Compound & Symmetry & System & experimental value & Functional & Remark & Result \\
\hline
CsB3H3 & Fm-3m & neutral Cs vacancy, 28-atom cell & - & r²SCAN+D3(BJ) & - & calculated widest DOS gap near the Fermi level E$_{F}$ 4.295 eV; calculated ε(lowest unoccupied) − ε(highest occupied) 0.000 eV \\
V$_{6}$WGe & Amm2, No. 38 & v$_\text{V}^{0}$ (site 1 of 4), 32-site supercell & - & DFT-r2SCAN & - & near-Fermi-level density of states (DOS, window half-width ≈ 0.4 eV) 0.924 states/eV per atom \\
Ba6Ga5N & R-3c & neutral Ga vacancy (3-fold site), 24-atom cell & - & DFT-r2SCAN & - & near-Fermi-level density of states (DOS, window half-width ≈ 0.4 eV) 0.502 states/eV per atom \\
Na$_{5}$AsO$_{4}$Te & P4/nmm, No. 129 & - & - & DFT-HSE06 & - & electron effective mass 0.35 mₑ \\
PtNb2S4Se2 & C2/m & neutral S vacancy (next to 3 Nb), 27-atom cell, from the pure elements & - & rVV10 & - & formation enthalpy 2.00 eV \\
TaIr$_{7}$ & Fm$\bar{3}$m, No. 225 & V$_\text{Ir}^{0}$ (next to 10 Ir and 2 Ta), 32-site supercell & - & DFT-r2SCAN & - & near-Fermi-level density of states (DOS, window half-width ≈ 0.4 eV) 0.754 states/eV per atom \\
ScZr$_{12}$Al$_{3}$ & P4/mmm, No. 123 & V$_\text{Al}^{0}$ (site 2 of 2), 32 atoms per supercell, pure elements as reference & - & DFT-PBEsol & - & formation enthalpy 3.50 eV \\
GaAlNSb & Cc, No. 9 & - & - & DFT-r2SCAN & - & formation enthalpy -0.34 eV/atom \\
ordered W$_{0.5}$Mo$_{0.5}$Si$_{0.5}$Ge$_{1.5}$ & Cm, No. 8 & (010) slab, film 4.9 angstroms in thickness & - & DFT-r2SCAN & - & near-Fermi-level density of states (DOS, window half-width ≈ 0.2 eV) 0.414 states/eV per atom \\
SrZn2AlSi & I4mm & (100) surface, 10.6 Å film & - & DFT-PBEsol & - & surface energy per unit area 1.00 J/m^2 \\
Hf$_{3}$Pt$_{2}$Ag$_{3}$ & P$\bar{6}$2m, No. 189 & - & - & DFT-PBEsol & - & near-Fermi-level density of states (DOS, window half-width ≈ 0.4 eV) 0.526 states/eV per atom; G$_{VRH}$ 55.87 GPa; E$_{Hill}$ 148.7 GPa; elastic stiffness constant C$_{11}$ 225.5 GPa; elastic stiffness constant C$_{12}$ 112.8 GPa; elastic stiffness constant C$_{13}$ 113.9 GPa \\
Cd$_{6}$SSe$_{4}$Te & C2, No. 5 & (100) slab, film 19.4 angstroms in thickness & - & Stillinger-Weber (force field) & - & surface energy per unit area 0.76 J/m^2 \\
RhPd$_{2}$Cu$_{9}$ & P4/mmm, No. 123 & Pt$_\text{Pd}$, 1-in-8 replacement & - & DFT-r2SCAN & - & near-Fermi-level density of states (DOS, window half-width ≈ 0.4 eV) 0.555 states/eV per atom \\
MnAu$_{7}$ & I4/mmm, No. 139 & Mn$_\text{i}^{0}$, 32-atom cell, Au-rich growth conditions & - & optPBE-vdW & doubtful: it includes the strain energy of another functional's geometry & formation enthalpy 2.94 eV \\
CoAu3Al6 & P3m1 & - & - & DFT-PBEsol & - & near-Fermi-level density of states (DOS, window half-width ≈ 0.4 eV) 0.245 states/eV per atom \\
cadmium gallium oxide (CdGa$_{2}$O$_{4}$) & P$\bar{4}$2m, No. 111 & Ge$_\text{Ga}$, 1-in-8 replacement & undoped CdGa2O4 (Fd-3m): band gap 3.5 eV (powder, diffuse reflectance) & MN12-L & - & calculated widest DOS gap near the Fermi level E$_{F}$ 1.762 eV; calculated ε(lowest unoccupied) − ε(highest occupied) 0.000 eV \\
PbSn4SeTe4 & I4/mmm & (100) surface, 8.8 Å film & - & rev-vdW-DF2 & doubtful: it includes the strain energy of another functional's geometry & surface energy per unit area 0.37 J/m^2 \\
Ga$_{2}$Al$_{4}$N$_{3}$P$_{3}$ & Cm, No. 8 & V$_\text{Al}^{0}$ (site 4 of 4), 48-site supercell & - & DFT-HSE06 & - & calculated widest DOS gap near the Fermi level E$_{F}$ 1.288 eV; calculated ε(lowest unoccupied) − ε(highest occupied) 0.000 eV \\
Ca3Sn5GeP6 & Cm & - & - & DFT (LDA) & - & near-Fermi-level density of states (DOS, window half-width ≈ 0.4 eV) 0.131 states/eV per atom \\
CaZnIn & Pnma, No. 62 & V$_\text{Ca}^{0}$, 24 atoms per supercell, pure elements as reference & - & DFT-r2SCAN & - & formation enthalpy 2.40 eV \\
YAgSSe & R$\bar{3}$m, No. 166 & (10$\bar{1}$1) slab, film 11.2 angstroms in thickness & - & MS1 & - & EA 3.61 eV \\
Sr$_{2}$SnBiO$_{6}$ & Fm$\bar{3}$m, No. 225 & - & - & DFT-r2SCAN & - & atomic volume 14.9 Å^3/atom \\
Zr$_{2}$PtGa$_{2}$ & P4/mbm, No. 127 & vanadium at the Zr position, 1-in-12 replacement & - & DFT-PBEsol & - & unit cell dimension a 6.470 Å; c-axis lattice parameter 4.118 Å; average nearest-neighbor distance at the 15-coordinate dopant site 3.044 Å; change in cell volume per atom -1.199 % \\
Zn3CdSe8 & R-3 & - & - & MACE-MPA-0 (machine-learned potential) & - & shear sound speed (polycrystalline) 1.931 km/s; θ$_{D}$ from the mean sound velocity 227.2 K \\
RhAuCu$_{2}$ & P4/mmm, No. 123 & (110) slab, film 5.8 angstroms in thickness & - & DFT (LDA) & - & vacuum work function 5.27 eV \\
WMnFeAl & F-43m & neutral Mn-on-W antisite, 32-atom cell & - & DFT-r2SCAN & doubtful: the run may have ended in a false, metastable or unconverged electronic or spin state & avg. 1NN radial relaxation around the defect (+ outward, − inward) 0.014 Å; largest displacement of a host atom 0.056 Å \\
Sc$_{4}$InC$_{2}$S & P$\bar{6}$m2, No. 187 & (11$\bar{2}$0) slab, film 5.0 angstroms in thickness & - & DFT-HSE06 & - & calculated bandgap 0.00 eV \\
Rh5AgIn4 & P4/mmm & (101) surface, 12.5 Å film & - & DFT-PBEsol & - & surface energy per unit area 2.03 J/m^2 \\
MgCd$_{2}$SSe$_{2}$ & Immm, No. 71 & V$_\text{Mg}^{0}$, 30 atoms per supercell, pure elements as reference & - & SevenNet-l3i5 (machine-learned potential) & - & formation enthalpy 3.31 eV \\
Y2Ni2Ga & Immm & (010) surface, 5.3 Å film & - & DFT-HSE06 & - & near-Fermi-level density of states (DOS, window half-width ≈ 0.2 eV) 0.674 states/eV per atom \\
β-diarsenic tritelluride & - & Cr$_\text{Te}$ (3-fold site), 1-in-21 replacement & - & rVV10 & - & energy of substitution 1.30 eV \\
Sc$_{5}$RuAu$_{4}$ & P4/mmm, No. 123 & - & - & DFT-PBEsol & - & formation enthalpy -0.79 eV/atom \\